Computed values

* Bi1 Gd1 Pt1 (F-43m): DFT (PBEsol) max. atomic spin moment m_s 7.060 μ_B; vs experiment: ordered moment 7.6 μB (half-Heusler (MgAgAs type), for Gd, 0 K, neutron powder diffraction)
* ilmenite-type MnNiO3(0001) slab, 9.1 Å thick film: DFT (PBEsol) (remark: not the ground state; doubtful) max. atomic spin moment m_s 2.832 μ_B
* ZnCr2O4 (zinc chromite) (I41/amd): DFT (PBE) max. atomic spin moment m_s 2.346 μ_B
* SrFe2HfO6 (R3): mBJ max. atomic spin moment m_s 4.027 μ_B
* Co1 Fe1 (Pm-3m): DFT (PBE) max. atomic spin moment m_s 2.635 μ_B; vs experiment: ordered moment 2.9 μB (for Fe, ordered alloy, neutron diffraction and magnetometer)
* Li6NiCl8 (Fm-3m): DFT (PBE) max. atomic spin moment m_s 1.500 μ_B
* Ba1 Cu1 F4 (Cmc21): DFT (PBEsol) max. atomic spin moment m_s 0.720 μ_B
* Cl4 Mn1 Zn1, atomically thin sheet: DFT (LDA) max. atomic spin moment m_s 4.409 μ_B